hexagonal Mg2RbCsF6 (P-6m2, No. 187)
functional: PET-MAD-S 1.6+D3(BJ) (machine-learned potential)
G_Hill: 10.36 GPa
isotropic Young's modulus in the Voigt–Reuss–Hill (VRH) scheme: 28.09 GPa
C11: 50.94 GPa
C12: 22.96 GPa
C13: 7.41 GPa
C33: 129.2 GPa

RuFe2Co (P4/mmm)
functional: SevenNet-0 (machine-learned potential)
remark: doubtful: it relaxed to a cell whose proportions differ from the given one's by over 8%
G_Hill: 41.85 GPa
isotropic Young's modulus in the Voigt–Reuss–Hill (VRH) scheme: 116.7 GPa
C11: 238.8 GPa
C12: 207.1 GPa
C13: 167.3 GPa
C33: 176.8 GPa

monoclinic GaIn5N6 (Pm, No. 6)
functional: PET-OMat-S (machine-learned potential)
G_Hill: 60.72 GPa
isotropic Young's modulus in the Voigt–Reuss–Hill (VRH) scheme: 156.6 GPa

orthorhombic YRbOSe (Pmm2, No. 25), lattice fixed to that of RbLaOSe
functional: PBEsol
G_Hill: 15.97 GPa
isotropic Young's modulus in the Voigt–Reuss–Hill (VRH) scheme: 38.79 GPa
Poisson's ratio (Voigt–Reuss–Hill average): 0.215
polycrystalline P-wave velocity: 3.500 km s⁻¹
speed of sound (shear waves, polycrystal): 2.110 km s⁻¹

wurtzite magnesium selenide (P63mc, No. 186)
functional: PBE+D3(BJ)
G_Hill: 14.03 GPa
isotropic Young's modulus in the Voigt–Reuss–Hill (VRH) scheme: 38.45 GPa
C11: 69.60 GPa
C12: 43.68 GPa
C13: 37.32 GPa

orthorhombic B3As2Sb (Imm2, No. 44)
functional: PET-MAD-S 1.6 (machine-learned potential)
G_Hill: 105.9 GPa
isotropic Young's modulus in the Voigt–Reuss–Hill (VRH) scheme: 247.1 GPa
Poisson's ratio (Voigt–Reuss–Hill average): 0.166
Vickers hardness predicted by an empirical model: 15.99 GPa
polycrystalline P-wave velocity: 6.885 km s⁻¹
speed of sound (shear waves, polycrystal): 4.355 km s⁻¹

wurtzite AlSb (P63mc)
functional: PBEsol
G_Hill: 28.44 GPa
isotropic Young's modulus in the Voigt–Reuss–Hill (VRH) scheme: 72.51 GPa
C11: 95.47 GPa
C12: 37.11 GPa
C13: 26.79 GPa
measured: AlSb (F-43m): shear modulus 33 GPa (polycrystal, 298 K), Young's modulus 83 GPa (polycrystal, 298 K)

tetragonal ZnCd2S3 (I-4m2, No. 119)
functional: PBE
G_Hill: 20.98 GPa
isotropic Young's modulus in the Voigt–Reuss–Hill (VRH) scheme: 56.20 GPa
C11: 91.97 GPa
C12: 31.16 GPa
C13: 50.37 GPa

hexagonal gallium monophosphide
functional: PBEsol
G_Hill: 52.54 GPa
isotropic Young's modulus in the Voigt–Reuss–Hill (VRH) scheme: 130.6 GPa
C11: 161.8 GPa
C12: 53.49 GPa
C13: 35.56 GPa
measured: GaP (F-43m): shear modulus 55.3 GPa (isotropic average of measured elastic constants), Young's modulus 140 GPa

BaSrHfPbO6 (P42/mmc)
functional: MACE-MPA-0 (machine-learned potential)
G_Hill: 75.19 GPa
isotropic Young's modulus in the Voigt–Reuss–Hill (VRH) scheme: 190.3 GPa
C11: 233.2 GPa
C12: 96.86 GPa
C13: 73.98 GPa
C33: 262.7 GPa

tetragonal AlCuNiCo (I-4m2, No. 119)
functional: SevenNet-l3i5 (machine-learned potential)
G_Hill: 63.53 GPa
isotropic Young's modulus in the Voigt–Reuss–Hill (VRH) scheme: 172.0 GPa
C11: 241.3 GPa
C12: 182.6 GPa
C13: 173.5 GPa
C33: 224.0 GPa

FeSi-type RuSi (P213)
functional: PBE
G_Hill: 108.8 GPa
isotropic Young's modulus in the Voigt–Reuss–Hill (VRH) scheme: 279.5 GPa
C11: 319.1 GPa
C12: 164.5 GPa
C44: 136.8 GPa